{"formula": "In₂GaNSb₂", "sg": "Imm2, #44", "xc": "PBE", "heat of formation [eV/atom]": 0.10}
{"formula": "SiO₂", "sg": "C2, #5", "xc": "PBEsol", "remark": "doubtful: it includes the strain energy of another functional's geometry", "heat of formation [eV/atom]": -2.85, "experimental value": "SiO2 (phase not stated): formation enthalpy = -217.5 kcal/mol (298 K, rotating bomb calorimetry)"}
{"formula": "FeCu", "sg": "P4/mmm, #123", "xc": "PBEsol", "heat of formation [eV/atom]": 0.09, "experimental value": "FeCu (alloy, Fm-3m): formation enthalpy = 25.99 kJ/mol (DSC heat of decomposition into Fe and Cu)"}
{"formula": "ordered Si₀.₅Ge₀.₅", "sg": "Cm, #8", "xc": "r2SCAN", "remark": "doubtful: it includes the strain energy of another functional's geometry", "heat of formation [eV/atom]": 0.02}
{"formula": "CdSnO₃", "sg": "R32, #155", "xc": "SevenNet-l3i5 (machine-learned potential)", "heat of formation [eV/atom]": -1.39}
{"formula": "TaTi₅C₄Si₂", "sg": "P-3m1, #164", "xc": "PW91", "remark": "doubtful: it includes the strain energy of another functional's geometry", "heat of formation [eV/atom]": -0.87}
{"formula": "LiAlZr₂O₆", "sg": "Pmm2, #25", "xc": "LAK", "remark": "doubtful: it includes the strain energy of another functional's geometry", "heat of formation [eV/atom]": -3.12}
{"formula": "L12 MgAg₃", "xc": "AM05", "heat of formation [eV/atom]": -0.16}
{"formula": "AgZr₂", "sg": "Cmmm, #65", "xc": "LDA", "remark": "doubtful: it includes the strain energy of another functional's geometry", "heat of formation [eV/atom]": 0.02}
{"formula": "Sc₂AlN₃", "sg": "P-3m1, #164", "xc": "PBE", "heat of formation [eV/atom]": -1.62}
{"formula": "ordered Sn₀.₂₅Ge₀.₂₅Si₀.₅O₂", "sg": "Pmmm, #47", "xc": "MACE-MPA-0 (machine-learned potential)", "heat of formation [eV/atom]": -2.13}
{"formula": "VFeO2F2", "sg": "Pmc21", "xc": "PBE+U", "heat of formation [eV/atom]": -2.48}
{"formula": "SnSi₂O₆", "sg": "C2, #5", "xc": "PBEsol", "remark": "doubtful: it includes the strain energy of another functional's geometry", "heat of formation [eV/atom]": -2.29}
{"formula": "TiTaGe2Si2", "sg": "F222", "xc": "r2SCAN", "heat of formation [eV/atom]": -0.36}
{"formula": "Sb₂RuFeO₆", "sg": "R3, #146", "xc": "PBEsol", "heat of formation [eV/atom]": -1.12}
{"formula": "HgZnGaSb2", "sg": "P2/m", "xc": "PBE", "heat of formation [eV/atom]": 0.14}
{"formula": "HfGeO₄", "sg": "Cmmm, #65", "xc": "MS2", "remark": "doubtful: it includes the strain energy of another functional's geometry", "heat of formation [eV/atom]": -2.52}
{"formula": "Cs₂CdSeSO₆", "sg": "R-3m, #166", "case": "R-3m order with 100% unlike pairs", "xc": "PBEsol", "heat of formation [eV/atom]": -1.48}
{"formula": "Sr₂Ag₂CTe", "sg": "P-6m2, #187", "xc": "PW91", "remark": "doubtful: it includes the strain energy of another functional's geometry", "heat of formation [eV/atom]": -0.01}
{"formula": "WNbSe₄", "sg": "P-6m2, #187", "xc": "rev-vdW-DF2", "heat of formation [eV/atom]": -0.70}
{"formula": "MoPI", "sg": "P-6m2, #187", "xc": "r2SCAN", "remark": "doubtful: it includes the strain energy of another functional's geometry", "heat of formation [eV/atom]": 0.07}
{"formula": "ordered Zn₀.₅Cd₀.₅Rh₂O₄", "sg": "F-43m, #216", "xc": "PBEsol", "remark": "doubtful: it includes the strain energy of another functional's geometry", "heat of formation [eV/atom]": -0.90}
{"formula": "AgHZnP₂O₇", "sg": "P-1, #2", "xc": "MACE-MPA-0 (machine-learned potential)", "heat of formation [eV/atom]": -1.86}
{"formula": "ordered In₀.₅Ga₀.₂₅Al₀.₂₅As", "sg": "I-4, #82", "xc": "PET-OMat-S (machine-learned potential)", "heat of formation [eV/atom]": -0.31}